With PBEsol, we obtain for the (10-10) surface of ZnCdMgTe3 in P6_3mc, No. 186 (film thickness 7.7 Å) a ⟨dNN⟩ of 2.675 angstrom, a height difference between the highest and lowest nuclei in the film of 5.906 angstrom and a separation of the closest pair of atoms of 2.527 angstrom.
Calculations on As substituting for P in TlInP2S7 in C2 (1 in 6) with r2SCAN (remark: doubtful: it includes the strain energy of another functional's geometry) yield a substitution energy of 1.11 eV.
Calculations on Bi substituting for Se (3-fold site) in Sb4Se3Te3 in P-1 (1 in 9) with PBE yield a computed occupied-unoccupied gap of 0.000 eV.
Calculations on neutral V_{Ti} in Ti2HfN3 in P-3m1, No. 164 (24-atom simulation cell, with respect to the elemental phases) with PBEsol yield an E_form of 3.70 eV.
With PBEsol, we obtain for the (1 0 0) surface of Pb3SnSe2Te2 in C2/m, No. 12 (film thickness 21.6 Å) a computed bandgap of 0.21 eV.
Calculations on a sheet of PbO in Pmn21 (1 layer) with HSE06@PBE yield a conduction band minimum below the vacuum level of 2.27 eV.
Calculations on ZrAsPS6 in Pm with r2SCAN yield a highest Γ-point phonon frequency of the simulation cell of 633.6 cm-1 and an energy of mixing ΔE_mix (reference states: ZrP2S6 and ZrAs2S6, both in space group P42/m) of 1.638 meV per atom.
With LDA, we obtain for neutral V_{B} (site 3 of 3) in Al2B3N5 in R3m, No. 160 (40-atom supercell) (remark: doubtful) a total magnetic moment per cell of 1 μ_B.
With HSE06, we obtain for β-NaS in P63/mmc a computed widest band gap in the vicinity of the Fermi level of 2.347 eV and a computed occupied-unoccupied gap of 2.347 eV.
With SevenNet-0 (machine-learned potential), we obtain for Ni3In2Bi2 in C2/m an isotropic shear modulus μ (Hill approximation) of 19.68 GPa and a Hill-averaged Young's modulus of 54.76 GPa.
Calculations on neutral O_{i} in HgGeSb2Te5 in P3m1, No. 156 (36-atom simulation cell, with respect to the elemental phases) with PBEsol (remark: doubtful: it includes the strain energy of another functional's geometry) yield an E_form of -0.96 eV.
In the lab, ZnAl2Se4 (I-4) shows a density of 4.37 g/cm³ (direct experimental density, not x-ray). With r2SCAN, we obtain for zinc aluminum selenide (ZnAl2Se4) in C2, No. 5 a unit-cell edge length a of 7.880 angstrom, a unit cell dimension b of 10.89 angstrom, a unit-cell edge length c of 5.571 angstrom, a density of 4.276 g/cm³, a ⟨dNN⟩ of 2.408 angstrom and an average nearest-neighbor distance around Zn (CN = 4) of 2.469 angstrom.
Calculations on the (11-20) surface of Li2HfF6 in P-31m (5.0 Å film) with HSE06@PBE yield a conduction band minimum below the vacuum level of 1.14 eV.
With rigid-ion Morse (force field), we obtain for Ti2CaBaO6 in P4/mmm, No. 123 a mean atomic volume of 12.1 Å3/atom.
With PBE+D3(BJ), we obtain for a sheet of 1T-SnSe2 in P-3m1 (2 layers) an energy of cleavage of 0.37 J/m².
Experimentally, GeSe (Pnma) has an electron affinity of 4.27 eV (ionisation energy less the band gap). Calculations on a sheet of α-GeSe in Pnma (2 layers) with HSE06@PBE yield a conduction band minimum below the vacuum level of 3.30 eV.
Calculations on the (10-10) surface of ZnMg2O3 in P-3m1, No. 164 (film thickness 10.4 Å) with PBEsol yield a ⟨dNN⟩ of 1.991 angstrom, a height difference between the highest and lowest nuclei in the film of 9.455 angstrom and a separation of the closest pair of atoms of 1.872 angstrom.
With HSE03, we obtain for a neutral Se-on-Ga antisite (next to 1 Al, 2 S and 1 Se) in a sheet of AlGa5Se3S3 (36-atom cell) (remark: doubtful) an ionization potential (IP) of 6.10 eV.
With PBEsol, we obtain for the (0001) surface of alpha-quartz GeO2 in P3221 (7.6 Å film) a ⟨dNN⟩ of 1.758 angstrom, a height difference between the highest and lowest nuclei in the film of 5.548 angstrom and a separation of the closest pair of atoms of 1.729 angstrom.
Calculations on a neutral O interstitial in Zr4C3N in R-3m (32-atom cell) with PBE yield a largest atomic shift in the host crystal of 0.167 angstrom.
Calculations on a 2D sheet of Bi2Sb2TeSe5 with LAK yield an ionization potential (IP) of 5.79 eV.
Calculations on neutral V_{Ge} (site 2 of 8) in SiGe2 in P3m1, No. 156 (36-atom supercell) with r2SCAN yield a computed occupied-unoccupied gap of 0.000 eV.
With PBE0@PBE, we obtain for the (1 1 0) surface of thortveitite-type indium disilicate (film thickness 15.6 Å) a conduction band minimum below the vacuum level of 4.15 eV.
With PBE, we obtain for the (1 0 0) surface of MnMo in Cmmm, No. 65 (film thickness 6.2 Å) a ⟨dNN⟩ of 2.540 angstrom, a height difference between the highest and lowest nuclei in the film of 4.944 angstrom and a separation of the closest pair of atoms of 2.478 angstrom.
Calculations on the (110) surface of Li3Ag2 in P4/mmm (8.9 Å film) with r2SCAN (remark: doubtful: it includes the strain energy of another functional's geometry) yield a surface energy of 0.64 J/m².
Calculations on CoSb2Te4 in R-3m with optB88-vdW (remark: doubtful: it includes the strain energy of another functional's geometry) yield an E_f of 0.06 eV/atom.
Calculations on a 2D sheet of BiSbTe3 with PBEsol+D3(BJ) yield an ionization potential (IP) of 5.28 eV.
With MACE-MPA-0+D3(BJ) (machine-learned potential), we obtain for neutral O_{i} in GaIn3Te4 in P3m1, No. 156 (32-atom simulation cell, with respect to the elemental phases) an E_form of -1.24 eV.
Calculations on AlCuRu2 in Pmn2_1, No. 31 with LDA yield a DOS within ~0.4 eV of EF of 0.949 states/eV per atom.
With HSE06@PBE, we obtain for the (11-20) surface of SnGeSSe in R3m (8.0 Å film) a computed Eg^dir of 1.290 eV.
With r2SCAN, we obtain for the (1 0 0) surface of RuSeTe in Pmn2_1, No. 31 (film thickness 7.9 Å) (remark: doubtful: it includes the strain energy of another functional's geometry) a surface energy of 1.16 J/m².
With PBE, we obtain for the (1 1 0) surface of β-silicon carbide (d_slab = 6.2 Å, hydrogen termination) an ionization potential (IP) of 5.17 eV.